{"formula": "Ba2FeCoO6", "sg": "Fm-3m", "xc": "r2SCAN meta-GGA", "calculated band gap [eV]": 0.00}
{"formula": "rhombohedral aluminum sulfide (Al₂S₃)", "sg": "R-3, no. 148", "xc": "r2SCAN meta-GGA", "lowest zone-centre optic mode frequency (negative when imaginary) [cm^-1]": 171.2}
{"formula": "cubic lithium hydride (LiH)", "sg": "Fm-3m, no. 225", "case": "+3% [110] uniaxial strain, lateral dimensions fixed", "experiment": "unstrained LiH (Fm-3m): highest zone-centre phonon 590.4 cm⁻¹ (zone-centre TO phonon)", "xc": "r2SCAN meta-GGA", "remark": "without LO-TO splitting", "highest-frequency Γ mode without LO–TO splitting [cm^-1]": 626}
{"formula": "CoNiSnSi", "sg": "P4mm", "xc": "DFT-LDA", "volume per atom [Å3/atom]": 13.2}